First-principles data

crystal & space group & system & theory & remark & result & lab value \\
\hline
HfTa$_{2}$NbN$_{4}$ & P$\bar{6}$m2, no. 187 & ordered P$\bar{6}$m2 structure with 20% unlike-atom pairs & LDA & - & mean density of states in a window of roughly ±0.4 eV centred on E$_{F}$ 0.248 states/eV per atom & - \\
Sc3In2Al3N8 & C2/m & C2/m order with 67% unlike pairs & PET-OMAD-S+D3(BJ) (machine-learned potential) & - & average volume per atom 10 Å3/atom & - \\
CuAu-ordered Ga$_{2}$SbAs & - & +0.8% isotropic strain within the (110) plane & LDA & - & calculated band gap 0.0 eV & unstrained GaAs0.5Sb0.5 (alloy, F-43m): band gap 0.81 eV \\
Zr$_{2}$SSe$_{3}$ & P$\bar{3}$m1, no. 164 & in the Mo$_{2}$SSe$_{3}$ lattice & PBE & - & mean density of states in a window of roughly ±0.4 eV centred on E$_{F}$ 0.733 states/eV per atom & - \\
In$_{2}$GaAlS$_{6}$ & R3, no. 146 & - & PBE & - & average volume per atom 20 Å3/atom & - \\
SiO2 & P6222 & -1% biaxial strain in the (0001) plane & PBE0@PBE & - & calculated minimum direct band gap 8.359 eV & unstrained SiO2 (P42/mnm): optical gap 8.75 eV (single crystal, 290 K, optical absorption threshold) \\
Ni4TiPbO8 & F-43m & on the lattice of Ni4TiGeO8 & MACE-MPA-0 (machine-learned potential) & without LO-TO splitting & maximum zone-center phonon frequency (no LO-TO splitting) 744 1/cm & - \\
HfTiW$_{2}$N$_{4}$O$_{4}$ & Cm, no. 8 & - & PBEsol & - & ⟨d⟩ from the Ti site to its 6 NNs 2.084 angstrom & - \\
Mn3Ni2Si & Fd-3m & +0.5% biaxial strain in the (001) plane & MACE-MPA-0 (machine-learned potential) & - & average volume per atom 13 Å3/atom & - \\
WTaS$_{2}$Se$_{2}$ & P3m1, no. 156 & - & vdW-DF-cx & - & mean density of states in a window of roughly ±0.2 eV centred on E$_{F}$ 0.436 states/eV per atom & - \\
CdTiO3 & R3c & - & PBEsol & - & compression modulus 149 GPa & CdTiO3 (phase not stated): bulk modulus 214 GPa \\
galena (PbS) & Fm-3m & - & LAK & - & average volume per atom 28 Å3/atom & volume 26.06 Å³/atom (250 K, diffraction) \\
W$_{3}$ZrS$_{3}$Se$_{5}$ & P3m1, no. 156 & - & LDA & - & calculated band gap 0.0 eV & - \\
TaTiN2 & P4/mmm & +1.6% biaxial strain in the (001) plane & r2SCAN & - & average volume per atom 10 Å3/atom & - \\
Y$_{2}$ZnO$_{4}$ & R3m, no. 160 & - & PBE & - & average volume per atom 15 Å3/atom & - \\
Cu$_{2}$InScO$_{4}$ & P$\bar{3}$m1, no. 164 & - & PBE & without LO-TO splitting & maximum zone-center phonon frequency (no LO-TO splitting) 699 1/cm & - \\
LiScAs2O7 & C2 & -2.4% uniaxial strain along [100] & PBE & - & calculated band gap 3.7 eV & - \\
Na2Ni2F7 & Imma & - & r2SCAN & - & largest local spin magnetic moment μ$_{spin}$ 1.890 μB & - \\
CoNiBr$_{4}$ & - & freestanding sheet & HSE06 & - & electron affinity 4.5 eV & - \\
IrNiSi$_{2}$ & Pmn2$_{1}$, no. 31 & - & r2SCAN & - & average volume per atom 13 Å3/atom & - \\
In8TeS3Se4 & P3m1 & +1% uniaxial strain along [1-100] & SevenNet-0+D3(BJ) (machine-learned potential) & - & average volume per atom 29 Å3/atom & - \\
In$_{2}$GaP$_{2}$Sb & P3m1, no. 156 & - & WC & - & average volume per atom 27 Å3/atom & - \\
SrLi$_{4}$CTe & R3m, no. 160 & - & PET-MAD-S 1.6 (machine-learned potential) & - & elastic constant C$_{44}$ 14.86 GPa & - \\
λ-manganese dioxide & - & - & HSE06 & - & largest local spin magnetic moment μ$_{spin}$ 3.093 μB & MnO2 (P42/mnm): ordered moment 2.34 μB (for Mn) \\
rock-salt TaC & Fm-3m & - & PBE & - & elastic constant C$_{44}$ 176.9 GPa; Poisson's ratio (Voigt–Reuss–Hill average) 0.227; speed of sound (longitudinal, polycrystalline) 6.576 km s⁻¹; transverse acoustic velocity v$_{T}$ in polycrystalline form 3.910 km s⁻¹; Debye temperature derived from elastic moduli 576.0 K & C44 153 GPa (B1, single crystal, ultrasonics), Poisson's ratio 0.24 (experiment of Brown et al. 1966), Debye temperature 590 K (rock salt, powder, calorimetric, specific heat) \\
BST50 & Cm, no. 8 & -1% isotropic strain within the (001) plane & PBEsol & - & distance from Sr to its farthest first-shell neighbor 2.819 angstrom; out-of-plane strain ε$_{⊥}$ for the (001) orientation 1.365 % & - \\
GeSiO$_{4}$ & Pmn2$_{1}$, no. 31 & under +1.5% shear between [001] and [100] & LDA & - & calculated band gap 2.9 eV & - \\
nitinol & P4/nmm, no. 129 & +1% isotropic strain within the (001) plane & PET-OMAD-S (machine-learned potential) & - & E$_{strained}$ − E$_{unstrained}$ 1.701 meV atom⁻¹; avg. in-plane stress (+ = tension) 2.058 GPa & - \\
Mg$_{2}$Zn$_{3}$O$_{5}$ & Imm2, no. 44 & biaxially strained by -2.25% in the (001) plane, cell otherwise fixed & r2SCAN+D3(BJ) & - & CBM effective mass 0.29 m_0 & - \\
Hg$_{2}$Zn$_{6}$S$_{7}$Se & P3m1, no. 156 & biaxially strained by +2% in the (11$\bar{2}$0) plane, cell otherwise fixed & PBE & - & average nearest-neighbor distance 2.420 angstrom; min. S–1NN distance 2.380 angstrom; distance from S to its farthest first-shell neighbor 2.600 angstrom & - \\
WSnS$_{4}$ & Cmmm, no. 65 & at p = 3 GPa & SCAN & - & calculated band gap 0.0 eV & - \\
gallium phosphide & R$\bar{3}$m, no. 166 & -0.5% isotropic strain within the (11$\bar{2}$0) plane & PBEsol & doubtful & one-third of the trace of the high-frequency dielectric tensor 12.57; long-wavelength index of refraction (isotropic average) 3.546 & unstrained GaP (F-43m): electronic permittivity 9.04 (300 K), refractive index 3.32 \\